Benchmark for In4GeS4 (Pa-3)

Volume. Calculations give 24.92 Å³/atom with HSEsol, 26.13 Å³/atom with HSE06, 25.71 Å³/atom with r²SCANh, 25.18 Å³/atom with r²SCAN+rVV10 and 25.87 Å³/atom with r2SCAN. Experiment gives 24.75 Å³/atom (diffraction).